Calculated properties

In experiments on NiSe2 (Pa-3), the formation enthalpy is -26 kcal/mol (298 K). According to BEEF-vdW, with its ensemble's spread, pyrite-type NiSe2 [Pa-3] has an enthalpy of formation of -0.2 eV per atom.
In experiments on HoN (Fm-3m), the volume is 14.44 Å³/atom (diffraction). At the revTPSS level, B1 holmium nitride shows a mean atomic volume of 14 Å^3/atom.
At the r2SCAN+U+rVV10 level, MoF5 (molybdenum pentafluoride) [C2/m, monoclinic] shows a magnetic moment of 0.0 μB/atom.
According to r2SCANh, Cs2KMnF6 [Fm-3m] has an isotropic shear modulus of 18.9 GPa, an isotropic Young's modulus of 48.8 GPa and a ν_iso of 0.292.
At the DFT-r2SCAN level, Cs2O12TeW3 [P63, hexagonal] shows an isotropic shear modulus of 30.2 GPa, an isotropic Young's modulus of 77.0 GPa, a ν_iso of 0.277, a c11 of 162 GPa, a c12 of 65.1 GPa and a c13 of 29.4 GPa.
According to optB86b-vdW, AgI3O9Pd [P-1, triclinic] has an enthalpy of formation of -0.4 eV per atom.
In experiments on CuH (P63mc), the formation enthalpy is 21 kJ/mol (298 K, standard heat of formation). At the vdW-DF-cx level, CuH (copper hydride) [P63mc, hexagonal] shows an enthalpy of formation of 0.1 eV per atom.
Measurements on NaAsSe2 (Pbca) find a = 5.83, b = 24.27, c = 11.82 Å (diffraction, on the paper's own axes). According to optB86b-vdW, NaAsSe2 [Pbca] has a unit-cell parameter a of 5.817 Å, a b-axis length of 24.120 Å and a c lattice constant of 11.822 Å.